Q: What does r2SCAN+rVV10 give for beta-V2O5 (P21/m)?
A: The volume is 11 Å^3/atom.
In experiments on V2O5 (Pmmn), the volume is 12.91 Å³/atom (diffraction).

Q: What does r2SCAN with HSE06 band edges give for the V_Li defect in α-pentalithium aluminate (8c position, (x, y, z) = (0.14, 0.1, 0.39), growth chemical potentials minimizing the defect's E_form) (remark: further charges may be stable)?
A: The charge-state 0 formation energy (E_F at the VB maximum) is 1.68 eV and the charge-state -1 formation energy (E_F at the VB maximum) is 3.64 eV.

Task: estimate the r2SCAN result for M'-lutetium orthotantalate.
Answer: heat of formation -3.5 eV atom⁻¹

Task: estimate the HSE06 result for the Mn_In defect in orthorhombic Ba₂BiInSe₅ (Cmc2₁).
Answer: (0/1−) charge transition level above the VBM 0.23 eV and (0/1−) charge transition level below the CBM 1.55 eV

Task: estimate the r2SCAN+rVV10 result for an excess electron self-trapped as a small polaron in orthorhombic Au₂O(SeO₃)₂ (Pba2).
Answer: trapping energy 0.14 eV, level position below the CBM 0.78 eV, lattice distortion energy 0.64 eV and hopping activation energy E_a 0.14 eV

Task: estimate the r2SCAN result for ScTaN2 (P63/mmc).
Answer: heat of formation -1.9 eV atom⁻¹

Q: What does r2SCAN give for a 6H-perovskite Ba₃FeIr₂O₉(101̄0) slab (outermost layer a half layer of Ba₂Fe₂, subsurface O)?
A: The surface energy is 1.0 J/m2.

Q: What does r2SCAN give for a tetragonal ThRh₄B₄(100) slab (P4₂/nmc) (outermost layer B, subsurface 2 Rh)?
A: The E_vac − E_F is 4.8 eV.